DFT results

Calculations on NaAsCO (space group R3m) with PBE0 yield a calculated band gap E$_{g}$ of 4.34 eV.
With LDA, we obtain for MgAgSn (space group F$\bar{4}$3m) a frequency of the lowest Γ-point optical mode (negative values denote imaginary frequencies) of 146.2 cm⁻¹.
Experiment gives KBr (Fm-3m) a band gap of 7.6 eV. Calculations on rocksalt KBr with HSE06 yield a calculated band gap E$_{g}$ of 5.71 eV.
When unstrained AlAs (zincblende, F-43m) is measured, the bulk modulus is 74 GPa. Calculations on zincblende AlAs (space group F$\bar{4}$3m) (uniaxial strain ε = +1% along [001]) with PBEsol yield a bulk modulus B$_{0}$ of 71 GPa.
Calculations on YPtBi (space group F$\bar{4}$3m) with TASK yield a calculated band gap E$_{g}$ of 0.00 eV.
Calculations on ordered Ga$_{0.5}$Al$_{0.5}$N (space group P3m1) (biaxial ε$_{∥}$ = +1%, (11$\bar{2}$0) plane) with PBEsol+D3 yield a CBM effective mass of 0.22 mₑ.
Calculations on VWGe$_{4}$ (space group P4/mmm) with PBE yield a volume per atom of 15.1 Å3/atom.
When CdS (P63mc) at ambient pressure is measured, the volume is 25.12 Å³/atom (diffraction). With Stillinger-Weber (force field), we obtain for wurtzite CdS (at 4 gigapascals) a volume per atom of 23.4 Å3/atom.